Computed values

formula; symmetry; system; method; remark; result; measured
GaY3N4; P3m1, no. 156; at 8 gigapascals; PET-OMat-S (machine-learned potential); doubtful; volume per atom 15.2 Å3/atom; -
In2GeSiO7; Cm, no. 8; +0.8% (100) biaxial strain; DFT (PBEsol); -; "cell length a 6.547 Å; b lattice parameter 8.840 Å; c 4.887 Å; mass density 5.314 g/cm³; average nearest-neighbor distance 1.767 Å; shortest center-to-vertex distance in the Ge coordination polyhedron 1.756 Å"; -
PdNi3; Fm-3m, no. 225; -; revPBE; -; volume per atom 12.5 Å3/atom; -
Pt2Mo-type VNi2; Immm; -1.5% biaxial strain in the (100) plane, other dimensions held; DFT (PBEsol); doubtful: the average over energy may be far from the value at the Fermi level itself, and can even change the other way; average DOS within approximately ±0.2 eV of the Fermi level 0.841 states/eV per atom; -
Ni2AuIn3; Cmmm; -; DFT (PBE); -; calculated bandgap 0.00 eV; -
cubic InP; F-43m, no. 216; -; DFT (PBE); -; "Hill-averaged Poisson ratio 0.273; Vickers hardness HV from an empirical formula 4.794 GPa; aggregate compressional wave velocity VP 4.745 km s⁻¹; transverse sound velocity vt of the polycrystalline aggregate 2.652 km s⁻¹; elastic Debye temperature θD 293.7 K"; Poisson's ratio = 0.36, Knoop hardness = 5.4 GPa, longitudinal speed of sound = 5.13 km/s (zincblende, 300 K), transverse speed of sound = 3.1 km/s, Debye temperature = 321 K (zincblende, 0 K)
RuCr2PdP4; P-3m1, no. 164; +1.2% (0001) biaxial strain; MACE-MPA-0 (machine-learned potential); -; "strain energy per atom 2.599 meV atom⁻¹; average in-plane stress (tensile positive) 2.619 GPa"; -
GeSiN2O; Cm, no. 8; -1.2% (001) biaxial strain; DFT (PBEsol); -; volume per atom 12.7 Å3/atom; -
rutile SnO2; P42/mnm; -; DFT (PBEsol); -; calculated bandgap 0.58 eV; band gap = 3.6 eV (300 K, optical)
Hf4S7Se; P3m1; -2.25% biaxial strain in the (0001) plane, other dimensions held; PBE+D3(BJ); -; electron band mass 0.41 mₑ; -
TaMoN2; P-6m2; at 2 GPa; DFT-LDA; -; average DOS within approximately ±0.2 eV of the Fermi level 0.398 states/eV per atom; -
hexagonal BN; -; -1.5% (0001) biaxial strain; rev-vdW-DF2; -; electron band mass 0.53 mₑ; -
cubic TiPbO3; Pm-3m, no. 221; initialized in Pm-3m symmetry; HSE06 hybrid DFT; -; calculated Eg (direct) 2.757 eV; -
Ge5SiN8; I-4, no. 82; -; vdW-DF-cx; -; electron band mass 0.24 mₑ; -
Sn3Ge; C2/c, no. 15; -2.4% (001) biaxial strain; DFT (PBEsol); -; volume per atom 24.2 Å3/atom; -
HgZnSeTe; P3m1, no. 156; -; DFT (PBEsol); -; ΔHf -0.32 eV/atom; -
Ti2Hf3N5; C2/m, no. 12; +1.5% (100) biaxial strain; r2SCAN meta-GGA; -; average DOS within approximately ±0.2 eV of the Fermi level 0.384 states/eV per atom; -
Mn5FeGa2O12; Cm; -; PBE+U; -; ΔHf -1.91 eV/atom; -
GeSi4C4Sn; P3m1, no. 156; at 2 gigapascals; rev-vdW-DF2; doubtful; average DOS within approximately ±0.2 eV of the Fermi level 0.193 states/eV per atom; -
Al5As2Sb3; I-4m2, no. 119; ε_biax = +1.5% in the (001) plane, all other strains zero; DFT (PBEsol); -; "strain energy per atom 4.765 meV atom⁻¹; average in-plane stress (tensile positive) 1.897 GPa"; -
MnCsSb; P4/nmm, no. 129; -; DFT (PBEsol); -; net magnetic moment μ 0.00 μ_B/atom; -
Co; Fm-3m, no. 225; -; MEAM (force field); -; "G_VRH 88.48 GPa; Young's modulus (Voigt–Reuss–Hill average) 230.6 GPa; elastic tensor component C11 279.9 GPa; elastic tensor component C12 152.3 GPa; elastic tensor component C44 110.2 GPa; Hill-averaged Poisson ratio 0.303"; "Young's modulus = 199.7 GPa (β (fcc), 298 K), C11 = 225 GPa (298 K), C12 = 160 GPa (298 K), C44 = 92 GPa (298 K), Poisson's ratio = 0.337 (β (fcc), 298 K); Co (ε, hcp, P63/mmc): shear modulus = 77.3 GPa"
Te-I; -; -0.8% (0001) biaxial strain; PET-OMat-S+D3(BJ) (machine-learned potential); -; volume per atom 32.6 Å3/atom; unstrained Te (P3121): volume = 33.94 Å³/atom (diffraction)
Cu2VYSi4; P4mm, no. 99; -; DFT-LDA; -; average DOS within approximately ±0.2 eV of the Fermi level 0.386 states/eV per atom; -
β-FeB; Pnma, no. 62; +1.6% (001) biaxial strain; DFT-LDA; -; net magnetic moment μ 0.54 μ_B/atom; unstrained FeB (FeB type, Pnma): saturation moment per atom = 0.56 μB (bulk magnetic measurements)
KMnH3; Pm-3m; spins ferromagnetic; DFT (PBE); -; net magnetic moment μ 0.81 μ_B/atom; -
GeSi2N4; Pm, no. 6; at 5 gigapascals; B3LYP; -; calculated bandgap 5.72 eV; -
Al3GaP2As2; Pm, no. 6; +2% (001) biaxial strain; HSE06 hybrid DFT; -; calculated Eg (direct) 2.149 eV; -
ReMo3S7Se; P3m1, no. 156; -; PBE+D3(BJ); -; ΔHf -0.82 eV/atom; -
MoSSe; P63mc, no. 186; -; PBE+D3(BJ); -; volume per atom 18.4 Å3/atom; -
GaIn3O6; R3, no. 146; ε_biax = -3% in the (0001) plane, all other strains zero; HSE06@PBE; -; calculated Eg (direct) 3.417 eV; -
tetragonal MoMgSr2O6; -; -; HSEsol; -; calculated Eg (direct) 3.567 eV; band gap = 2.7 eV (powder, diffuse reflectance)